Computed values

Task: estimate the HSE06+D3(BJ) result for ordered Hf₀.₇₅Zr₀.₂₅S₂ (R3̄m) (at the lattice parameters of Hf₃VS₈).
Answer: calculated min. direct gap 1.221 eV

Task: estimate the DFT (PBEsol) result for SnGdO (P4/nmm).
Answer: N(E) within ~0.2 eV of EF 0.217 states/eV per atom, spin polarization near EF 3.45 % and largest atomic spin magnetic moment 6.750 μ_B

Q: What does DFT (r2SCAN) give for Ni₇PtB₄ (Cmm2)?
A: The N(E) within ~0.4 eV of EF is 0.607 states/eV per atom, the arithmetic mean of the Voigt and Reuss shear moduli is 90.76 GPa, the aggregate Young's modulus Y (VRH) is 245.3 GPa, the Poisson's ratio (Hill) is 0.351, the polycrystalline P-wave velocity is 6.311 km/s and the vt (polycrystal) is 3.022 km/s.

Task: estimate the HISS+SOC result for Ga₅InAg (P4/mmm).
Answer: N(E) within ~0.2 eV of EF 0.281 states/eV per atom

Q: What does r²SCAN-L give for HgClI (P21/m) (remark: doubtful: it includes the strain energy of another functional's geometry)?
A: The formation enthalpy is -0.6 eV atom⁻¹.

Task: estimate the DFT (r2SCAN) result for Zn₂NiO₄ (Imma).
Answer: longest Ni–neighbour distance in the first coordination sphere 1.922 angstrom

Task: estimate the PBEsol+DMFT result for AlCo₃Fe₂ (C2/m).
Answer: largest local d moment surviving at long times in the paramagnet 2.057 μ_B and maximum instantaneous local moment of a d shell 2.456 μ_B

Task: estimate the MACE-MPA-0 (machine-learned potential) result for KSiN5O2 (P21/c) (remark: without LO-TO splitting).
Answer: top zone-centre optical mode 1412 cm⁻¹

Task: estimate the WC result for In₂Au (Fm3̄m).
Answer: N(E) within ~0.2 eV of EF 0.345 states/eV per atom and Fermi-surface average of vF 11.57 10⁵ m/s

Task: estimate the vdW-DF2 result for SnInNiPd (P4mm) (-1.2% [001] uniaxial strain).
Answer: V/N 21 Å3/atom

Task: estimate the RPA@PBEsol result for MnB₄ (Immm) (remark: doubtful: it includes the strain energy of another functional's geometry).
Answer: formation enthalpy -0.2 eV atom⁻¹

Task: estimate the BEEF-vdW result for FeLa₂MgO₆ (R3̄).
Answer: largest atomic spin magnetic moment 1.689 μ_B

Task: estimate the DFT (PBEsol) result for ordered Sn₀.₅Si₀.₃₇₅Ge₀.₁₂₅ (P3m1) (+1.5% biaxial (0001) strain at constant perpendicular cell length).
Answer: energy difference ΔE with respect to the unstrained lattice 5.075 meV/atom and average in-plane normal stress (+ tensile, − compressive) 2.078 GPa

Q: What does PBE0 give for Cu₂K₂STe (Amm2) (at the lattice parameters of Rb₂Cu₂STe)?
A: The calculated min. direct gap is 3.221 eV.

Q: What does r²SCAN+D4 give for C10H12Sb2O4 (P-1) (remark: doubtful)?
A: The reciprocal of the direction-averaged inverse hole effective mass is 4.655 mₑ.

Q: What does vdW-DF-cx give for CrAs₂ (Pnnm) (ferromagnetic alignment)?
A: The largest atomic spin magnetic moment is 1.991 μ_B.

Task: estimate the DFT (PBEsol) result for Zn₂SnCd₂Te₅ (Cc) (remark: doubtful: the cells may differ in a second way, such as a distortion that only some of them made, so their differences needn't come from the stated change).
Answer: energy relative to the Imm2 ordering -9.303 meV/atom

Q: What does DFT (r2SCAN) give for SnC (P6₃mc) (-1.6% [112̄0] uniaxial strain)?
A: The calculated min. direct gap is 1.030 eV.

Q: What does PET-OMat-S+D3(BJ) (machine-learned potential) give for Sn₃Ti₂S₅Se₅ (Cm) ((001) plane strained biaxially by +1.5%)?
A: The energy difference ΔE with respect to the unstrained lattice is 3.557 meV/atom and the average in-plane normal stress (+ tensile, − compressive) is 1.690 GPa.

Task: estimate the mBEEF result for CdV (P2₁/m) (remark: doubtful).
Answer: N(E) within ~0.2 eV of EF 0.684 states/eV per atom and Fermi-surface average of vF 3.689 10⁵ m/s

Task: estimate the PET-OMAD-S (machine-learned potential) result for Tl₂MgP₂ (P6₃/mmc).
Answer: elastic stiffness coefficient c44 10.90 GPa, Poisson's ratio (Hill) 0.330, polycrystalline P-wave velocity 3.268 km/s, vt (polycrystal) 1.648 km/s and θD^el 191.2 K

Task: estimate the r²SCAN+D3(BJ) result for C₂₂H₁₇N (C2) (under 2 GPa pressure).
Answer: V/N 8 Å3/atom
In the lab, C22H17N (C2) at ambient pressure shows a volume of 9.67 Å³/atom (133 K, diffraction).

Task: estimate the PET-MAD-S 1.6 (machine-learned potential) result for Sr4Ag3Ga (Pmm2).
Answer: V/N 31 Å3/atom

Q: What does hybrid DFT (HSE06) give for BaSiO3 (R-3m) (+1.5% biaxial strain in the (0001) plane, other dimensions held)?
A: The calculated Eg is 5.0 eV.